Calculated properties

Pd$_2$RuNb in P4/mmm | r²SCAN | formation enthalpy: -0.35 eV atom⁻¹
CuCl$_2$ (cupric chloride) in C2/c | r2SCAN+rVV10 | volume: 20.3 Å^3/atom; vs experiment: CuCl2 (C2/m): volume = 21.92 Å³/atom (diffraction)
RuTbSr$_2$O$_6$ in P2$_1$/c | r²SCAN | largest altermagnetic band splitting: 0.12 eV | average altermagnetic (AM) splitting of opposite-spin bands: 0.015 eV | energy of the lowest non-altermagnetic order relative to the lowest altermagnetic order: 0.4 meV per magnetic atom
Mg3ScN3 in R-3 | r²SCAN | crystallographic density D$_x$: 3.11 g cm⁻³ | decomposition energy (negative if stable): 207 meV/atom | E$_{coh}$ per atom: 4.44 eV atom⁻¹